Q: What does r²SCAN give for Y₂LaC₄S (Immm, no. 71)?
A: The theoretical density is 4.88 g/cm³, the signed distance to the hull of all other phases (positive above) is 13 meV atom⁻¹, the E_coh is 6.60 eV atom⁻¹ and the total DOS at the Fermi energy is 0.34 per eV per atom.

Task: estimate the GGA-PBEsol result for Au₃La₂Ba₆ (R3̄m, no. 166).
Answer: atomic volume 45.1 Å³/atom

Task: estimate the HSE result for Hf7Ti3O20 (P-1).
Answer: formation enthalpy -3.49 eV atom⁻¹

Q: What does r²SCAN give for Na₄O₆ (I4̄m2, no. 119)?
A: The largest site-resolved magnetic moment is 0.26 μB, the μ_0M_s is 0.18 T, the absolute DOS spin polarization at EF is 100 % and the min(E_non-FM) − EFM is 3 meV per magnetic atom.

Q: What does an independent-particle absorption spectrum (r²SCAN+rVV10, shifted to HSE06's gap) give for La₂ICl₂ (C2/m, no. 12) (gap: HSE06, wavelength: 589, thickness: 500)?
A: The theoretical energy of the absorption threshold above the fundamental gap is 0.08 eV, the spread in the absorption edge across light polarizations is 0.07 eV, the linear absorption coefficient at a wavelength of 589 nm is 27.70 per μm, the photovoltaic efficiency limit for an absorber thickness of 500 nm is 23.5 %, the n(589 nm) is 2.22 and the birefringence value (Δn) at λ = 589 nm is 0.916.

Task: estimate the GGA-PBE result for Cr3Si-type RhNb₃.
Answer: theoretical density 9.20 g/cm³, signed distance to the hull of all other phases (positive above) -71 meV atom⁻¹, E_coh 6.96 eV atom⁻¹ and total DOS at the Fermi energy 0.70 per eV per atom

Task: estimate the r²SCAN+rVV10 result for BiMgO2Br (P4mm).
Answer: atomic volume 18.9 Å³/atom

Q: What does r²SCAN+rVV10 give for BaSr₂P₂O₈ (R3̄m, no. 166)?
A: The theoretical energy band gap is 6.42 eV.

Q: What does DD-r²SCANH with spin-orbit coupling give for TiTh₂ZnP₂N₈ (C2, no. 5)?
A: The DD-r2SCANH minimum direct gap minus fundamental gap is 0.05 eV.

Task: estimate the r²SCAN result for PbPd₂Ba₅ (I4/mcm, no. 140).
Answer: formation enthalpy -0.57 eV atom⁻¹

Task: estimate the r²SCAN+rVV10 result for PtCdLa₂O₆ (P2₁/c, no. 14).
Answer: atomic volume 13.6 Å³/atom

Q: What does r²SCAN give for NbKF₅ (C2/c, no. 15)?
A: The theoretical density is 2.79 g/cm³, the signed distance to the hull of all other phases (positive above) is 67 meV atom⁻¹ and the E_coh is 4.92 eV atom⁻¹.

Task: estimate the GGA-PBE result for TiBO3 (C2/c).
Answer: atomic volume 8.7 Å³/atom
Experimentally, TiBO3 (R-3c) has a volume of 9.42 Å³/atom (diffraction).

Q: What does HSE give for PaLaRa₂O₆ (C2/m, no. 12)?
A: The formation enthalpy is -3.35 eV atom⁻¹.

Task: estimate the GGA-PBE result for sodalite-type BaB₃C₃.
Answer: formation enthalpy 0.27 eV atom⁻¹

Task: estimate the r²SCAN result for Ti₃GdTe₆ (R3̄, no. 148).
Answer: formation enthalpy -1.01 eV atom⁻¹

Q: What does r²SCAN give for L12 YPd3 (Pm-3m)?
A: The formation enthalpy is -0.88 eV atom⁻¹.
As measured, YPd3 (Pm-3m) has a formation enthalpy of -316 kJ/mol, or -0.819 eV per atom (give or take 0.067, by direct synthesis calorimetry).

Task: estimate the GGA-PBE result for TiKSe₂ (R3̄m, no. 166).
Answer: theoretical density 4.17 g/cm³, E_coh 4.04 eV atom⁻¹ and total DOS at the Fermi energy 0.33 per eV per atom

Q: What does GW (G₀W₀@r²SCAN) give for InNbO4 (P2/c)?
A: The theoretical energy band gap is 5.06 eV.

Q: What does PBEsol, at 300 K with vibrations give for Li10Ca2O7 (P-3m1)?
A: The atomic volume at 300 K with phonon contributions (PBEsol) is 9.50 Å³/atom.

Task: estimate the r²SCAN result for WEuSr₂O₆ (P2₁/c, no. 14).
Answer: net magnetization 0.70 μB per atom

Q: What does HSE give for Cd₂SeS₂I₂ (Amm2, no. 38)?
A: The atomic volume is 37.2 Å³/atom.

Q: What does GGA-PBE give for PtMgCe (P6̄2m, no. 189)?
A: The largest site-resolved magnetic moment is 0.62 μB, the μ_0M_s is 0.13 T, the absolute DOS spin polarization at EF is 40 % and the min(E_non-FM) − EFM is 5 meV per magnetic atom.

Task: estimate the r²SCAN+U result for VRuMnO₆ (P312, no. 149).
Answer: atomic volume 10.4 Å³/atom